At the HISS level, InAgI₄ [I-4] (at a pressure of 3 GPa) shows a calculated bandgap energy of 2.9 eV.

According to HSE06 hybrid DFT, W3SSe5 [P3m1] (on the lattice of Zr3SSe5) has a calculated bandgap energy of 0.0 eV.

At the r2SCAN0+SOC level, BaCsN₃O₆ [R3] shows a calculated bandgap energy of 5.3 eV.

At the DD-RSH-CAM level, ZrSSe [Pnma] shows a calculated bandgap energy of 1.4 eV. As measured, ZrSSe (alloy, P-3m1) has a band gap of 1.32 eV (optical absorption).

At the r2SCAN0 level, sodium diselenide (NaSe) [P-1] shows a calculated bandgap energy of 2.9 eV.

According to r2SCAN meta-GGA, AlGa₂B₃N₂As₄ [Cm] has a calculated bandgap energy of 0.0 eV.

According to OFR2, CaInLaGa [F-43m] has a calculated bandgap energy of 0.0 eV.

According to HSE06+D3(BJ), oxygen (O) [C2/m] has a calculated bandgap energy of 2.6 eV.

According to WC, Au₂YSi₂ [I4/mmm] has a calculated bandgap energy of 0.0 eV.

At the DFT-LDA level, 4H-zinc sulfide (at a pressure of 7.5 GPa) shows a calculated bandgap energy of 2.3 eV. In the lab, ZnS (4H, P63mc) at ambient pressure shows a band gap of 3.85 eV.

At the HSE06 hybrid DFT level, K2NiF4-type MnSr₂O₄ ((100) biaxial strain, ε = +2.4%) (remark: not the ground state) shows a calculated bandgap energy of 1.1 eV.

At the RS-DDH level, zirconium disulfide (ZrS₂) [C2/m] shows a calculated bandgap energy of 1.6 eV. In experiments on ZrS2 (P-3m1), the band gap is 1.68 eV (n-type).

At the DFT-LDA level, Ga₃CoY₂ [Cm] shows a calculated bandgap energy of 0.0 eV.

According to SG4, Al₄As₃Sb [P3m1] (in the Ga₄As₃Sb lattice) has a calculated bandgap energy of 0.5 eV.

At the HSE06 hybrid DFT level, β-silicon nitride [P6₃/m] (+2% strain along [0001], no Poisson relaxation) shows a calculated bandgap energy of 5.4 eV. When unstrained Si3N4 (amorphous) is measured, the band gap is 5.0 eV (approximate value).

At the PBE0-1/3 level, BiAgFr₂Br₆ [Fm-3m] shows a calculated bandgap energy of 3.4 eV.

At the HSE06 hybrid DFT level, SnAlAuS₄ [I-4] shows a calculated bandgap energy of 2.1 eV.

According to HSE06 hybrid DFT, rock-salt gallium nitride (uniaxially strained by +1% along [001]) has a calculated bandgap energy of 1.8 eV. Experiment gives unstrained GaN (P63mc) a band gap of 3.5 eV (bulk).

At the WC level, GaAuYHg [F-43m] shows a calculated bandgap energy of 0.0 eV.

At the revPBE0 level, Sr₂BaSb₂ [P-3m1] shows a calculated bandgap energy of 2.4 eV.

At the HISS level, CsBa2TlI6 [R3] shows a calculated bandgap energy of 5.0 eV.

According to HSE06 hybrid DFT, Cd₅S₄Se [Cm] (uniaxially strained by +4.5% along [010]) has a calculated bandgap energy of 1.8 eV.

According to TPSS, HgMgS₂ [Pmn2₁] has a calculated bandgap energy of 1.6 eV.

According to HSEsol, CuZrGeSi [P4/nmm] has a calculated bandgap energy of 0.0 eV.

According to r2SCAN meta-GGA, Ag₃AsS₂Te₂ [C2] (in the Ag₃SbS₂Te₂ lattice) has a calculated bandgap energy of 0.2 eV.

At the DD-r2SCANH+SOC level, Bi₂BaS₄ [Cmcm] (in the SrBi₂S₄ lattice) shows a calculated bandgap energy of 0.8 eV.

At the r2SCAN meta-GGA level, Ga₄Se₅S [Cm] shows a calculated bandgap energy of 1.1 eV.

At the optB88-vdW level, AlInMg₆ [P4/mmm] shows a calculated bandgap energy of 0.0 eV.

At the optB88-vdW level, WNb5C6 [P-6m2] shows a calculated bandgap energy of 0.0 eV.

At the HSE06 hybrid DFT level, Hf5AlC2 [P-6m2] shows a calculated bandgap energy of 0.0 eV.

At the DFT (PBEsol) level, W2RuNi [Pmm2] (+1% uniaxial strain along [001]) shows a calculated bandgap energy of 0.0 eV.

At the HSE06 hybrid DFT level, InSc₂Ag [P4/mmm] shows a calculated bandgap energy of 0.0 eV.